Simulation summary

## ordered Hf₀.₅Ti₀.₅N in P4/mmm
r2SCAN results
plasma energy ħω_p (r2SCAN): 7.89 eV
r2SCAN resistivity of a square wire of width 8 nm at 300 K: 24.9 micro-ohm cm
Ziman resistivity ρ_e-ph at T = 77 K (r²SCAN): 3.03 micro-ohm cm
Drude mean free time of electrons at 300 K from the r2SCAN functional: 3.4 fs
phonon-limited (1/ρ)(dρ/dT) at T = 300 K from r2SCAN: 0.392 % per K
ratio of the largest to the smallest principal resistivity calculated with r2SCAN: 1.24

## FeB2 in Pnma
r2SCAN results
lattice contribution to the thermal conductivity at 300 K, maximized over direction (Boltzmann equation, r2SCAN functional): 57.00 W/m·K

## Ba2TiSi2O8 in P4bm
PBEsol results
mass density: 4.47 g/cc
energy relative to the most stable decomposition products: -7 meV atom⁻¹
experimental value: density 4.45 g/cm³ (fresnoite, single crystal)

## Ni₂V₄O₉ in Cc
HSE06 results
phonon mean-free-path at a normalised accumulated thermal conductivity of 0.5 at 300 K (Peierls–Boltzmann equation, HSE06): 47.4 nm
fraction of the scattering of heat-carrying phonons arising from four-phonon (4ph) processes in an HSE06 Boltzmann transport calculation at 300 K: 2.9 %

## Hf₃ZnN in Cmcm, spin-orbit: if heavy
Ziman's formula (on r²SCAN's electron-phonon coupling, with PBEsol's spin-orbit correction) results
d ln ρ_e-ph/dT at T = 300 K (r2SCAN, SOC-corrected where applicable): 0.366 % per K

## CaTiO₃ in R-3
r²SCAN with the gap of HSE06, with independent particles results
thin-film extinction coefficient (k) at λ = 532 nm: 0.00
film refractive index at 532 nm: 2.08

## tetradymite-type Sb₂Te₂Se
rev-vdW-DF2 results
mass density: 6.19 g/cc
energy relative to the most stable decomposition products: -10 meV atom⁻¹

## BaSi₄O₉ in P321, wavelength: 193, thickness: 2000, diameter: 50, bias: 3, gap: HSE06, bands: semilocal, hole mobility: 1.3
a photodiode's simulation (drift-diffusion from r²SCAN and HSE06, with an input set by hand) results
remark: with an input set by hand
QE at 193 nm: 0.00 %
bandwidth-efficiency product: 0.00 GHz

## RbSb₂Se₄ in P-1
HSE06 results
calculated VBM–CBM gap: 1.58 eV

## BaGa₂GeS₆ in P1
an optimally tuned hybrid (PBE-based, with a spin-orbit correction) results
calculated energy difference ΔE_g between the smallest direct and fundamental band gaps using the optimally tuned (OT) hybrid: 0.08 eV

## BaPd₂Sn in Pmmn
r²SCAN+rVV10 results
ΔE_f: -0.75 eV per atom

## Sc₂ZnN in Cmcm, (001) face
r2SCAN results
surface energy per unit area: 1.48 J m-2

## Gd₂CI in P6₃/mmc
r²SCAN, quasi-harmonic to first order results
mean linear thermal expansion coefficient at 300 K from r2SCAN: 13.4 10⁻⁶/K
r2SCAN average linear TEC in the range 300–1000 K: 14.0 10⁻⁶/K
thermodynamic Gruneisen parameter γ_th at T = 300 K from the r2SCAN meta-GGA: 1.59
thermal pressure coefficient αK_T at 300 K calculated with r²SCAN: 2.60 MPa/K

## Zr₄C₂O in C2/m
r2SCAN results
bulk elastic modulus: 175 GPa

## La₄Ni₃Sb₈ in I-42m
r²SCAN+rVV10 results
mass density: 7.35 g/cc
energy relative to the most stable decomposition products: 15 meV atom⁻¹
cohesive energy of the solid: 4.51 eV per atom
N(E_F): 0.52 per eV per atom

## pyrochlore Y₂Ti₂O₇
HSE06, of the electrons alone, at long wavelengths results
refractive index anisotropy (Δn): 0.000
refractive index: 2.202
experimental value: refractive index 2.34 (quoted bulk value)

## Hf₄ZnC₂N in R-3m
r2SCAN results
magnetic moment per atom: 0.00 μ_B/atom

## Hf₂Zr₃N₄ in P-3m1
Meep, on r²SCAN results
extinction ratio of the wire-grid polariser at a wavelength of 365 nm: 12.5 dB
WGP transmission T (λ = 365 nm): 61 %

## Na₂NbF₇ in C2/c
HSE06, on the structure from r²SCAN, of the electrons alone, at long wavelengths results
birefringence Δn calculated with HSE06: 0.015
index of refraction calculated with HSE06: 1.445

## BaCu₉Ge₄ in I4/mcm
r2SCAN results
bulk elastic modulus: 114 GPa

## LaCoNi4 in Cmmm, (041) surface
r2SCAN results
electron work function: 3.63 eV

## C49 TiSi₂ in Cmcm, (130) face
r2SCAN results
electron work function: 4.35 eV
experimental value: TiSi2 (Fddd): work function 4 eV (approximate mid-value of reported values)

## Cu₂HgSiS₄ in I-42m
HSE06 results
calculated direct gap E_g^dir: 1.59 eV
calculated SOC-corrected band gap: 1.58 eV

## mu-Mo₆Fe₇
Meep, on r²SCAN results
extinction ratio of the wire-grid polariser at a wavelength of 193 nm: 13.5 dB
WGP transmission T (λ = 193 nm): 33 %